DFT results

Crystal	Symmetry	System	Functional	Remark	Result	experiment
ordered Ge₁.₅Si₀.₅C	P3m1, trigonal	at 3 GPa	LDA	-	density of electronic states g(E) within roughly 0.2 eV on either side of the Fermi level 0.312 states/eV per atom	-
WTaSi	Cmcm, orthorhombic	-	PBEsol	-	density of electronic states g(E) within roughly 0.2 eV on either side of the Fermi level 0.518 states/eV per atom	-
FeF₂	P4₂/mnm, tetragonal	-1% uniaxial strain along [110]	LDA	not the ground state	density of electronic states g(E) within roughly 0.2 eV on either side of the Fermi level 0.632 states/eV per atom; spin polarisation near the Fermi level -100 %; max. atomic spin moment m_s 3.795 μB	unstrained FeF2 (rutile, P42/mnm): ordered moment 3.93 μB (single crystal, for Fe, high-energy nonresonant magnetic x-ray diffraction)
Ti₂ZnN₂	P4mm, tetragonal	-	PBE	-	density of electronic states g(E) within roughly 0.2 eV on either side of the Fermi level 0.508 states/eV per atom	-
PtSi	Pmmn, orthorhombic	-	PBEsol	doubtful	density of electronic states g(E) within roughly 0.2 eV on either side of the Fermi level 0.125 states/eV per atom	-
AlB2-type YB₂	-	-2% uniaxial strain along [11-20]	LDA	-	density of electronic states g(E) within roughly 0.2 eV on either side of the Fermi level 0.343 states/eV per atom; average Fermi velocity 5.915 10⁵ m/s	-
ordered LaAl₀.₅In₀.₅Ge₀.₅Si₀.₅	Imm2, orthorhombic	-	LDA	-	density of electronic states g(E) within roughly 0.2 eV on either side of the Fermi level 0.239 states/eV per atom	-
Ba₂ZrRuO₆	P4/mmm, tetragonal	-	r2SCAN+rVV10	-	density of electronic states g(E) within roughly 0.2 eV on either side of the Fermi level 0.206 states/eV per atom; spin polarisation near the Fermi level -82.70 %; max. atomic spin moment m_s 1.539 μB	-
Cu₂CdSn	P6̄m2, hexagonal	+2.4% biaxial strain in the (11-20) plane	PBE	-	density of electronic states g(E) within roughly 0.2 eV on either side of the Fermi level 0.459 states/eV per atom; average Fermi velocity 9.509 10⁵ m/s; mean in-plane stress (negative in compression) 0.842 GPa	-
Hf₂ZrC₂N	P3̄m1, trigonal	-	PBEsol	-	density of electronic states g(E) within roughly 0.2 eV on either side of the Fermi level 0.165 states/eV per atom; free-carrier plasma energy averaged over all directions 5.294 eV; intraband plasma frequency ω_p (E ∥ ab) 5.773 eV; Drude ħω_p (c-axis component) 4.173 eV; directionally averaged resistivity–mean free path product 15.67 10⁻¹⁶ Ω m²; resistivity–mean free path product in the basal plane 13.20 10⁻¹⁶ Ω m²	-
Li₂AgBi	F4̄3m, cubic	+1.5% uniaxial strain along [001]	WC	-	density of electronic states g(E) within roughly 0.2 eV on either side of the Fermi level 0.067 states/eV per atom	-
TiMoSi₂	Pmc2₁, orthorhombic	+0.75% biaxial strain in the (100) plane	optB88-vdW	-	density of electronic states g(E) within roughly 0.2 eV on either side of the Fermi level 0.827 states/eV per atom	-
CoTiCu₂	Pmmm, orthorhombic	on the lattice of CoNiCu2	PBEsol	-	density of electronic states g(E) within roughly 0.2 eV on either side of the Fermi level 0.675 states/eV per atom; average Fermi velocity 3.031 10⁵ m/s; spin polarisation near the Fermi level -19.11 %; max. atomic spin moment m_s 0.318 μB	-
NbMo₂	P3̄m1, trigonal	+1.2% biaxial strain in the (0001) plane	PBEsol	-	density of electronic states g(E) within roughly 0.2 eV on either side of the Fermi level 0.550 states/eV per atom; mean in-plane stress (negative in compression) 4.071 GPa	-
WReS₄	-	2D sheet, +2% uniaxial strain along a shortest lattice vector	PBEsol	-	density of electronic states g(E) within roughly 0.2 eV on either side of the Fermi level 0.566 states/eV per atom; strain energy E_s 3.020 meV/atom; σ_2D (uniaxial, tensile positive) 1.479 N/m	-
CoPtNi₂Si₄	Pm, monoclinic	+2% uniaxial strain along [001]	r2SCAN	-	density of electronic states g(E) within roughly 0.2 eV on either side of the Fermi level 0.266 states/eV per atom; strain energy E_s 3.238 meV/atom; uniaxial stress σ (positive in tension) 4.042 GPa	-